Computed values

NbNi9Al2 (space group P4/mmm) (+1.5% uniaxial strain along [100]) was studied in DFT (PBEsol), where its ΔE vs. the undeformed cell equals 1.320 meV/atom and its applied uniaxial stress (σ > 0 for tension) equals 2.744 GPa. YScN2 (space group P4/mmm) was studied in MACE-MPA-0 (machine-learned potential), where its formation enthalpy equals -1.77 eV atom⁻¹. Within r²SCAN+rVV10, an ultrathin sheet of ordered GeSe0.5Te0.5 (uniaxial strain of -1% in the sheet plane, transverse to the shortest primitive vector) is found to have a lattice parameter a of 4.048 Å, a unit-cell parameter b of 4.308 Å, an average nearest-neighbor distance ⟨dNN⟩ of 2.615 Å, a vertical distance between the top and bottom atoms of 8.751 Å, a shortest Te–neighbor distance in the first coordination shell of 2.761 Å and an in-plane transverse strain of 0.353 %. Within DFT (PBE), HfTi3Si4 (space group P21/m) (-2.25% uniaxial strain along [100]) is found to have a mean atomic volume of 15.3 Å3/atom. Within HSE06@PBE, W2MoO9 (space group Cmmm) (+1.5% (001) biaxial strain) is found to have a calculated energy band gap of 1.81 eV. In2AlAs3 (space group P3m1) (-2% uniaxial strain along [1-100]) was studied in DFT (PBEsol), where its mean atomic volume equals 26.0 Å3/atom. Within r2SCAN meta-GGA, ordered Ba0.5Ca0.5TiO3 (space group Cm) is found to have a formation enthalpy of -3.44 eV atom⁻¹. Within DFT (PBEsol), NaCl-type InSb (uniaxial [111] strain of +0.5%) is found to have a lowest q = 0 optical phonon frequency ν_opt (minus sign if imaginary) of 109.2 cm⁻¹. ordered WS1.5Te0.5 (space group Imm2) (+1.6% (010) biaxial strain) was studied in PBE+D3(BJ), where its ΔE vs. the undeformed cell equals 7.330 meV/atom and its average in-plane normal stress (+ tensile, − compressive) equals 3.794 GPa. Al2NP (space group P3m1) was studied in r²SCAN+D3(BJ), where its lattice parameter a equals 3.329 Å, its unit-cell edge length c equals 16.95 Å, its density equals 3.029 g/cm³ and its average nearest-neighbor distance ⟨dNN⟩ equals 2.064 Å. ZnSeO3 (space group Pbca) (+0.75% uniaxial strain along [100]) was studied in DFT (PBEsol), where its calculated minimum direct energy gap equals 4.062 eV. HfTiN (space group Pmn21) was studied in DFT (PBE), where its density of electronic states g(E) within roughly 0.2 eV on either side of the Fermi level equals 0.449 states/eV per atom. Within HSE06@PBE, GeO2 (space group Cc) (-1.5% (001) biaxial strain) is found to have a calculated energy band gap of 5.22 eV. When unstrained GeO2 (rutile, P42/mnm) is measured, the band gap is 4.6 eV (single crystal, spectroscopic ellipsometry). Within DFT-LDA, GaPO4 (space group I-4) (uniaxial [110] strain of +2.4%) is found to have a conduction-band effective mass of 1.09 m_0. Within DFT (PBE), ordered Ba0.5Ca0.5SnO3 (space group P4/mmm) (remark: doubtful) is found to have a directionally averaged hole effective mass (harmonic mean) of 1.077 m_0. Within optB88-vdW, α-AgF2 (space group Pbca) (+3% (001) biaxial strain) is found to have a density of electronic states g(E) within roughly 0.4 eV on either side of the Fermi level of 0.551 states/eV per atom, a ΔE vs. the undeformed cell of 6.096 meV/atom and an average in-plane normal stress (+ tensile, − compressive) of 3.191 GPa.